| crystal | symmetry | case | method | result | measured |
|---|---|---|---|---|---|
| Ru10CuRh5Pt4 | Cm | middle pair | DFT (r2SCAN) | density of states within about 0.4 eV of the Fermi level 1.093 states/eV per atom | - |
| ordered Sn0.4375Ge0.125Si0.4375 | P2 | neutral Sn_Ge center, 32-atom simulation cell | DFT (PBEsol) | density of states within about 0.4 eV of the Fermi level 0.067 states/eV per atom | - |
| CsKS | P4/nmm | (100) surface, 7.6 Å film | MVS | electron affinity 0.54 eV | - |
| YAu8Al4 | P-1 | neutral Y-on-Au antisite (next to 4 Al, 5 Au and 1 Y), 26-atom cell | r2SCAN+SOC | density of states within about 0.4 eV of the Fermi level 0.304 states/eV per atom | - |
| CuGe4 | P3121 | - | PET-OMat-S (machine-learned potential) | energy of formation 0.18 eV/atom | - |
| CdTe(110) slab | Pbca | 9.0 Å thick film | vdW-DF3-opt1 | ionization energy 5.65 eV | CdTe (F-43m): ionisation energy = 5.8 eV ((110) face) |
| ordered Ga0.2Al0.8As0.2Sb0.8 | R3m | Te_Sb center (site 3 of 4), sublattice concentration 1/28 | DFT (r2SCAN) | lattice constant a 4.311 Å; lattice constant c 52.62 Å; mean distance from the doped site to its 4 nearest neighbours 2.753 Å; change in volume per atom 0.330 % | - |
| Sn3Te | P4/mmm | S_Te center, sublattice concentration 1/8 | hybrid DFT (HSE06) | substitution energy -0.20 eV | - |